Simulation summary

crystal & symmetry & system & experiment & functional & remark & result \\
\hline
B20 manganese monosilicide & - & - & a = 4.557 Å (cubic) & PBEsol & - & lattice parameter a 4.470 Å \\
PdNiSi2 & Pmn21 & (100) surface, 10.2 Å film & - & PBEsol & - & average nearest-neighbor distance 2.297 Å; slab thickness between the outermost nuclei 8.383 Å; shortest nearest-neighbor distance 2.204 Å \\
K2TlLi3I3Br3 & Cm, monoclinic & - & - & rev-vdW-DF2 & - & electron effective mass m* 0.70 mₑ \\
TiIrSi2 & P21/m & (010) surface, 8.0 Å film & - & PBE & - & density of states within about 0.2 eV of the Fermi energy 0.615 states/eV per atom \\
Sb4S3Se3 & P2/m & sheet, 3 layers & - & HSE06@PBE & - & CBM depth below vacuum 4.8 eV \\
ordered Ni2PtGe0.5Si2.5 & Pm, monoclinic & - & - & PBE & - & theoretical electronic band gap 0.0 eV \\
ZrPCl & P3m1 & neutral Cl vacancy, under +2.4% of biaxial strain in the (0001) plane, 27-atom cell & - & B3LYP & doubtful & total magnetic moment per cell 0.500 Bohr magnetons; maximum site-projected spin moment 0.036 Bohr magnetons \\
ordered CdSe0.25S0.5Te0.25 & Pm, monoclinic & - & - & HSE06@PBE & - & theoretical electronic band gap 0.9 eV \\
copper germanium telluride (Cu2GeTe3) & Imm2, orthorhombic & (100) slab, d_slab = 4.3 Å & - & PBEsol & - & theoretical lowest direct band-gap energy E_dir 0.452 eV \\
ordered WGe0.5Si1.5(010) surface & Cmmm, orthorhombic & d_slab = 11.9 Å & - & PBEsol & - & average nearest-neighbor distance 2.572 Å; slab thickness between the outermost nuclei 11.15 Å; shortest nearest-neighbor distance 2.465 Å \\
Fe3P & I-4 & - & ordered moment 1.83 μB (for Fe, neutron diffraction) & PBEsol & - & density of states within about 0.4 eV of the Fermi energy 0.963 states/eV per atom; spin polarization near the Fermi level -21.22 %; maximum site-projected spin moment 2.050 Bohr magnetons \\
Nb3Te4 & P63/m & (0001) surface, 9.0 Å film & - & PW91 & - & density of states within about 0.2 eV of the Fermi energy 0.945 states/eV per atom \\
TiCoSi(001) surface & Pnma, orthorhombic & d_slab = 13.8 Å & - & MACE-MPA-0 (machine-learned potential) & - & surface formation energy 2.8 J/m^2 \\
GeBiSbTe4 & R3m & sheet, 2 layers & - & LDA & doubtful & valence band maximum below the vacuum level 5.0 eV \\
In2GaSe2S & Cm, monoclinic & two-dimensional crystal, 2L & - & PBEsol+D3 & doubtful & CBM depth below vacuum 4.4 eV \\
K2NaCl3 & P-3m1, trigonal & neutral H_i defect, 24-atom supercell & - & PBE & doubtful & maximum site-projected spin moment 0.236 Bohr magnetons \\
ordered Sn0.25Ge0.25Si0.5O2 & Cmm2, orthorhombic & neutral V_O defect (next to 1 Ge, 1 O, 1 Si and 1 Sn), relative to the pure elements, supercell of 24 atoms & - & PBEsol & - & formation energy E_f 3.9 eV \\
ordered Hf0.8Zr0.2Se1.8Te0.2 & P3m1, trigonal & neutral V_Se defect (site 5 of 9), relative to the pure elements, supercell of 45 atoms & - & PBE+D3(BJ) & - & formation energy E_f 3.2 eV \\
Al4Ga8C3 & C2 & - & - & SevenNet-l3i5 (machine-learned potential) & - & compression modulus 54 GPa \\
silver(III) oxide (Ag2O3) & Fdd2, orthorhombic & (010) slab, d_slab = 6.4 Å & - & PBEsol & - & CBM depth below vacuum 6.5 eV \\
InGaMgO4(11-20) surface & R3m, rhombohedral & d_slab = 8.4 Å & - & MACE-MPA-0 (machine-learned potential) & - & surface formation energy 1.1 J/m^2 \\
Li2NbBiO6 & R-3, rhombohedral & - & - & PBEsol & without LO-TO splitting & highest-frequency Γ mode without LO–TO splitting 752 cm^-1 \\
CsTiF3 & Pm-3m, cubic & neutral V_Cs defect, relative to the pure elements, supercell of 40 atoms & - & vdW-DF-cx & doubtful: it includes the strain energy of another functional's geometry & formation energy E_f 1.3 eV \\
TaSiC2 & P63mc & neutral Si vacancy, 32-atom cell, from the pure elements & - & PBEsol & - & formation energy E_f 4.5 eV \\